Simulation summary

Mg2ZnO3 (P-3m1), -2% biaxial strain in the (0001) plane
functional: rigid-ion Morse (force field)
frequency of the lowest Γ-point optical mode (negative values denote imaginary frequencies): 167.1 cm^-1

AlHf₄N₃ (P6₃/mmc, hexagonal)
functional: PET-MAD-S 1.6 (machine-learned potential)
frequency of the lowest Γ-point optical mode (negative values denote imaginary frequencies): 39.59 cm^-1

ordered In₀.₅Ga₀.₅Sb (P3m1, trigonal)
functional: GGA-PBE
frequency of the lowest Γ-point optical mode (negative values denote imaginary frequencies): 59.58 cm^-1

HfN₂V (P4/mmm, tetragonal)
functional: GGA-PBE
remark: not the ground state
frequency of the lowest Γ-point optical mode (negative values denote imaginary frequencies): 139.5 cm^-1

AsIMg₂ (R3m, rhombohedral), -1.5% [112̄0] uniaxial strain
functional: GGA-PBEsol
frequency of the lowest Γ-point optical mode (negative values denote imaginary frequencies): 37.60 cm^-1

ordered Ge₀.₅Si₀.₅O₂ (Cmmm, orthorhombic), -1% [001] uniaxial strain
functional: PET-OMat-S (machine-learned potential)
frequency of the lowest Γ-point optical mode (negative values denote imaginary frequencies): 130.1 cm^-1

AlB2-type B₂W
functional: PET-OMat-S (machine-learned potential)
frequency of the lowest Γ-point optical mode (negative values denote imaginary frequencies): 224.6 cm^-1

Ti3Al (P63/mmc)
functional: PET-MAD-S 1.6 (machine-learned potential)
frequency of the lowest Γ-point optical mode (negative values denote imaginary frequencies): 138.9 cm^-1

GeSb2SeTe3 (Imm2)
functional: GGA-PBE
frequency of the lowest Γ-point optical mode (negative values denote imaginary frequencies): -101.5 cm^-1

Pt2Mo-type VNi2 (Immm)
functional: PET-OMAD-S (machine-learned potential)
frequency of the lowest Γ-point optical mode (negative values denote imaginary frequencies): 186.6 cm^-1

AgCuAl2 (P2/m), +2.4% biaxial strain in the (001) plane, other dimensions held
functional: GGA-PBE
frequency of the lowest Γ-point optical mode (negative values denote imaginary frequencies): 88.90 cm^-1

SSb₂Te₂ (R3m, rhombohedral)
functional: r2SCAN+rVV10
frequency of the lowest Γ-point optical mode (negative values denote imaginary frequencies): 29.87 cm^-1

PbSi₆Sn (P4̄2m, tetragonal), at the lattice parameters of SnGeSi₆
functional: GFN1-xTB (tight binding)
frequency of the lowest Γ-point optical mode (negative values denote imaginary frequencies): -39.39 cm^-1

MoSeTe (R3m, rhombohedral)
functional: PBE+D3(BJ)
frequency of the lowest Γ-point optical mode (negative values denote imaginary frequencies): 138.7 cm^-1

CaF₂ (Fm3̄m, cubic), ε_biax = +1% in the (111) plane, all other strains zero
functional: r²SCAN
frequency of the lowest Γ-point optical mode (negative values denote imaginary frequencies): 244.4 cm^-1
ε∞ (isotropic average): 2.179
expt.: unstrained CaF2 (Fm-3m): electronic permittivity 2.02 (295 K, infrared reflectivity)

rock-salt SnTe, ε_biax = -1.5% in the (001) plane
functional: GGA-PBEsol
frequency of the lowest Γ-point optical mode (negative values denote imaginary frequencies): 35.30 cm^-1

alpha-AlLiO₂ (R3̄m, rhombohedral), ε = -1.5% along [0001], all other strain components zero
functional: RPBE
frequency of the lowest Γ-point optical mode (negative values denote imaginary frequencies): 236.8 cm^-1
ε∞ (isotropic average): 3.100

O₆PbSr₂Ti (I4/m, tetragonal)
functional: SevenNet-0+D3(BJ) (machine-learned potential)
frequency of the lowest Γ-point optical mode (negative values denote imaginary frequencies): -65.42 cm^-1

AsBe₂BiK₂ (P6̄m2, hexagonal)
functional: PET-OMAD-S (machine-learned potential)
frequency of the lowest Γ-point optical mode (negative values denote imaginary frequencies): 44.56 cm^-1

As₃In₇P₄ (Cm, monoclinic)
functional: GFN1-xTB (tight binding)
frequency of the lowest Γ-point optical mode (negative values denote imaginary frequencies): 26.64 cm^-1

TiSiO4 (P2), +1.5% uniaxial strain along [001]
functional: SevenNet-l3i5 (machine-learned potential)
frequency of the lowest Γ-point optical mode (negative values denote imaginary frequencies): 24.02 cm^-1

ordered Hf₀.₅Zr₀.₅NI, 2D sheet
functional: DFT-LDA
frequency of the lowest Γ-point optical mode (negative values denote imaginary frequencies): 64.28 cm^-1

2H-Ge, ε_biax = +3.6% in the (101̄0) plane, all other strains zero
functional: GGA-PBEsol
frequency of the lowest Γ-point optical mode (negative values denote imaginary frequencies): 55.12 cm^-1

OsAl2 (I4/mmm), +1.6% biaxial strain in the (001) plane, other dimensions held
functional: GGA-PBE
frequency of the lowest Γ-point optical mode (negative values denote imaginary frequencies): 223.5 cm^-1